First-principles data

GW (G0W0@PBE) run on SnGeSi2O8 (Pm), -1% biaxial strain in the (010) plane finished: calculated band gap = 4.22 eV
PET-MAD-S 1.6 (machine-learned potential) run on corundum-type indium oxide (R-3c) finished: volume = 12.7 Å³ per atom [expt.: volume 12.61 Å³/atom (diffraction)]
PBEsol run on FeLi2NiO4 (I-4m2), -0.8% (110) biaxial strain (remark: doubtful) finished: density of states within about 0.2 eV of the Fermi level = 0.615 states/eV per atom
MACE-MPA-0+D3(BJ) (machine-learned potential) run on Al2HfO6Sr (Imm2) finished: volume = 10.4 Å³ per atom
PBEsol run on Pb2Sn2TeSSe2 (P4/mmm), -0.75% biaxial strain in the (100) plane finished: energy relative to the unstrained cell = 0.988 meV/atom, mean in-plane stress, positive in tension = -0.763 GPa
PBE run on AsBa2S6Sb (Fm-3m) finished: density of states within about 0.2 eV of the Fermi level = 0.422 states/eV per atom
HSE06@PBE run on Cd2Te3Zn (P3m1), P3m1-type order, 33% pairs of dissimilar atoms finished: calculated band gap = 1.28 eV
MACE-MPA-0 (machine-learned potential) run on FePt3 (Pm-3m), with the lattice vectors of Ni3Fe finished: shear modulus (Hill average) = 346.0 GPa, Young's modulus (Hill average) = 919.2 GPa, elastic constant C11 = 1219 GPa, elastic constant C12 = 728.5 GPa, elastic constant C44 = 436.0 GPa, Poisson's ratio (Hill average) = 0.328
MACE-MPA-0 (machine-learned potential) run on CdO4Sn2Zn (Imm2) finished: volume = 19.3 Å³ per atom
PBE run on Co3Fe (P4/mmm), (100) biaxial strain, ε_∥ = +2%, ε_⊥ = 0 finished: mean distance to the nearest neighbour = 2.508 Å, shortest distance from Fe to its first shell of neighbours = 2.509 Å, longest distance from Fe to its first shell of neighbours = 2.600 Å
r2SCAN run on Cd5S3SeTe (Imm2) finished: calculated band gap = 0.94 eV
EAM (force field) run on Al7Cu (C2/m), -3.6% (001) biaxial strain finished: volume = 14.5 Å³ per atom